Simulation summary

GFN1-xTB (tight binding) run on ZrMo3S8 (space group Pmm2, orthorhombic), +2.4% (010) biaxial strain (remark: doubtful: it relaxed to a cell whose proportions differ from the given one's by over 8%) finished: theoretical band gap E_g = 0.18 eV
DFT (PBE) run on Hf3Zr3CN5 (space group Cm), +3% uniaxial strain along [100] finished: theoretical band gap E_g = 0.00 eV
DFT (PBEsol) run on MoNi3Ge2Si2 (space group Pm, monoclinic) finished: theoretical band gap E_g = 0.00 eV
HSE06@PBE run on SiO2 (space group Cc), -3.6% uniaxial strain along [010], other dimensions held finished: theoretical band gap E_g = 7.62 eV [experiment: unstrained SiO2 (phase not stated): band gap 9.0 eV (300 K)]
HSE06 hybrid DFT run on PbSn4S5 (space group I4/mmm), on the lattice of PbSn4Se5 (remark: doubtful: a control may not isolate what it is meant to, or may not be quite as described) finished: theoretical band gap E_g = 0.52 eV
HSEsol run on matlockite-type BaFI, -2.25% strain applied along the [110] axis finished: theoretical band gap E_g = 5.05 eV
DFT (PBEsol) run on Li16TaNbP8O (space group R3, rhombohedral) (remark: doubtful: the k-points may have missed a band edge, or a crossing of bands) finished: theoretical band gap E_g = 1.78 eV
PBE0@PBE run on InGa2AlO6 (space group R3, rhombohedral), +1% biaxial strain parallel to (0001), zero out-of-plane strain finished: theoretical band gap E_g = 4.44 eV
r2SCAN meta-GGA run on B20 ruthenium monosilicide finished: theoretical band gap E_g = 0.29 eV [experiment: band gap 0.26 eV (electrical transport)]
DFT (PBE) run on Zr2Ti4NbN7 (space group R-3m, rhombohedral), at p = 6 GPa finished: theoretical band gap E_g = 0.00 eV
revPBE run on ZrTaCu2 (space group P4mm, tetragonal) finished: theoretical band gap E_g = 0.00 eV
r2SCAN meta-GGA run on Hg3Ag3P2 (space group Pmmm, orthorhombic) finished: theoretical band gap E_g = 0.00 eV
DFT (PBE) run on AuBi3 (space group P4/mmm, tetragonal), at p = 3 GPa finished: theoretical band gap E_g = 0.00 eV
r2SCAN meta-GGA run on beta-TaNO, -3.6% strain applied along the [001] axis finished: theoretical band gap E_g = 2.19 eV [experiment: unstrained TaNO (P21/c): band gap 2.25 eV (powder, optical)]
SCAN run on CdZnSi2O6 (space group R3, rhombohedral) finished: theoretical band gap E_g = 3.57 eV
HSE06@PBE run on MoS2, sheet, +2.4% biaxial strain in its plane finished: theoretical band gap E_g = 1.66 eV
HSE06@PBE run on Ta3SbO10 (space group Pmm2, orthorhombic) finished: theoretical band gap E_g = 2.89 eV
DFT-LDA run on SnSi2O6 (space group C222, orthorhombic) finished: theoretical band gap E_g = 3.19 eV
PBE+D3(BJ) run on 2H-tungsten diselenide, -1% (0001) biaxial strain finished: theoretical band gap E_g = 0.88 eV [experiment: unstrained WSe2 (P63/mmc): band gap 1.2 eV (indirect)]
revPBE+D3 run on Al3PAs2 (space group P3m1, trigonal), at p = 2 GPa finished: theoretical band gap E_g = 1.44 eV
LAK run on indium monosulfide, 2D sheet finished: theoretical band gap E_g = 2.16 eV
optB88-vdW run on cinnabar-type cadmium telluride, with the lattice vectors of HgTe finished: theoretical band gap E_g = 0.17 eV [experiment: unstrained CdTe (phase not stated): band gap 1.44 eV (300 K, direct; zincblende and wurtzite not distinguished)]
HSE06@PBE run on rhombohedral BiAlO3 (space group R3c, rhombohedral) finished: theoretical band gap E_g = 4.24 eV
AM05 run on Heusler MgNi2In, +1.5% biaxial strain parallel to (001), zero out-of-plane strain finished: theoretical band gap E_g = 0.00 eV
WC run on CsCl-type CsBr (space group Pm-3m) finished: theoretical band gap E_g = 4.45 eV [experiment: band gap 7.3 eV]
HSE06@PBE run on Cd5ZnS6 (space group R3, rhombohedral) finished: theoretical band gap E_g = 2.25 eV
optB88-vdW run on half-Heusler titanium cobalt antimonide, +1.2% strain applied along the [110] axis finished: theoretical band gap E_g = 0.98 eV
DFT (PBEsol) run on ordered Hf0.5Zr0.5N (space group C2/m, monoclinic) finished: theoretical band gap E_g = 0.00 eV
r2SCAN meta-GGA run on NbWSSe3 (space group P3m1, trigonal), +2% (0001) biaxial strain finished: theoretical band gap E_g = 0.00 eV
HSE06@PBE run on cubic lanthanum aluminate (space group Pm-3m, cubic), +3% strain applied along the [111] axis finished: theoretical band gap E_g = 5.07 eV [experiment: unstrained LaAlO3 (amorphous): band gap 5.6 eV]
LDA+SOC run on W (space group P63/mmc) finished: theoretical band gap E_g = 0.00 eV [experiment: W (Im-3m): band gap 0 eV (a metal, no gap)]
r2SCAN+rVV10 run on zinc-blende BP (space group F-43m) finished: theoretical band gap E_g = 1.40 eV [experiment: band gap 2.0 eV (zinc blende)]